Computed values

PdFeB$_2$ (Amm2), lattice parameters set to FeNiB$_2$ values; DFT-PBE; ⟨d$_{NN}$⟩ 1.927 angstrom; average Pd-site bond length (7 nearest neighbors) 2.170 angstrom
AuScSTe (R3m); DFT-PBE; density ρ 5.992 g/cm³; ⟨d$_{NN}$⟩ 2.532 angstrom; lattice parameter a 4.294 angstrom; lattice parameter c 20.91 angstrom; mean distance between the Sc site and its first-shell neighbors 2.399 angstrom
mercury sulfide (P6$_3$mc), +2.25% biaxial strain in (0001), no Poisson relaxation; PET-MAD-S 1.6 (machine-learned potential) (remark: without LO-TO splitting); highest-frequency Γ mode without LO–TO splitting 260 1/cm; vs lab value: unstrained HgS (cinnabar, P3121): highest zone-centre phonon 347.6 cm⁻¹ (powder, Raman spectroscopy)
matlockite-type SrFCl; DFT-PBEsol; direction-averaged hole mass m$_h$ (harmonic mean) 1.438 mₑ
wurtzite AlSb (P63mc); PW91; formation energy -0.21 eV per atom; vs lab value: AlSb (zincblende, F-43m): formation enthalpy -0.261 eV/atom (298.15 K)
Sn$_2$ZnMg$_2$ (P2/c); DFT-PBEsol; theoretical band gap 0.00 eV
VTaO$_5$ (Pm), at a pressure of 6 GPa; DFT (LDA); direction-averaged hole mass m$_h$ (harmonic mean) 1.705 mₑ
half-Heusler titanium cobalt antimonide, uniaxial strain ∥ [110]: +1.2%; DFT-r2SCAN (remark: without LO-TO splitting); highest-frequency Γ mode without LO–TO splitting 260 1/cm; vs lab value: unstrained TiCoSb (half-Heusler, F-43m): highest zone-centre phonon 264 cm⁻¹ (300 K, Raman spectroscopy)
BaHfS2 (R3m); MACE-MPA-0 (machine-learned potential) (remark: without LO-TO splitting); highest-frequency Γ mode without LO–TO splitting 325 1/cm
BiAlAg$_6$ (Pmm2), uniaxial strain ∥ [010]: +0.75%; CHGNet 0.3.0 (machine-learned potential); cell volume per atom 19.5 Å^3/atom
PbCuOF (P4/nmm); DFT-PBE; cell volume per atom 14.8 Å^3/atom
CrMnSb2 (Pnnm), on the lattice of CrMnAs2; DFT-PBEsol; DOS within ~0.2 eV of E$_F$ 0.739 states/eV per atom; spin polarization near the Fermi level -21.34 %; largest atomic spin magnetic moment 1.862 Bohr magnetons
Ba2RuSnO6 (P4/mmm); MACE-MPA-0 (machine-learned potential); Voigt–Reuss–Hill shear modulus 70.86 GPa; Hill-averaged Young's modulus 181.3 GPa; elastic stiffness coefficient c$_{11}$ 230.0 GPa; elastic stiffness coefficient c$_{12}$ 82.95 GPa; elastic stiffness coefficient c$_{13}$ 95.10 GPa; elastic stiffness coefficient c$_{33}$ 229.0 GPa
Ti$_3$HfO$_8$ (P2/c), P2/c atomic arrangement with 50% mixed pairs; DFT-PBEsol; density ρ 5.201 g/cm³; ⟨d$_{NN}$⟩ 1.938 angstrom; lattice parameter a 5.402 angstrom; b-axis lattice constant 10.82 angstrom; lattice parameter c 5.613 angstrom; lattice parameter β (conventional cell) 118.9 degrees
B$_2$NP (P$\bar{3}$m1); GFN1-xTB (tight binding) (remark: without LO-TO splitting); highest-frequency Γ mode without LO–TO splitting 1132 1/cm
Ni4GeSi3 (R3), -2.25% biaxial strain in the (10-10) plane, other dimensions held; DFT (LDA); DOS within ~0.2 eV of E$_F$ 0.333 states/eV per atom
L11 NiCu (R-3m), +2% biaxial strain in the (0001) plane, other dimensions held; DFT (LDA); theoretical band gap 0.00 eV
Al$_2$Hf$_5$C$_3$ (R$\bar{3}$m), uniaxial strain ∥ [11$\bar{2}$0]: -3.6%; PET-OMAD-S (machine-learned potential); cell volume per atom 15.2 Å^3/atom
Al2TaNbN4O2 (P1), +1% biaxial strain in the (001) plane; DFT-PBE; cell volume per atom 16.7 Å^3/atom
In$_5$N$_2$P$_2$As (I$\bar{4}$m2), +2% equibiaxial strain in (001); DFT (LDA); theoretical band gap 0.00 eV
Ga$_4$ZnMgO$_8$ (F$\bar{4}$3m); HSE06@PBE; theoretical band gap 4.64 eV; vs lab value: Ga4ZnMgO8 (alloy, Fd-3m): band gap 4.75 eV (optical absorption)
full-Heusler AlFeCo$_2$; LDA (VWN); theoretical band gap 0.00 eV
Ni$_2$AsBi (P$\bar{6}$m2), +1.5% equibiaxial strain in (0001); DFT (LDA); theoretical band gap 0.00 eV
Os2BSb (P21); RPBE; formation energy 0.43 eV per atom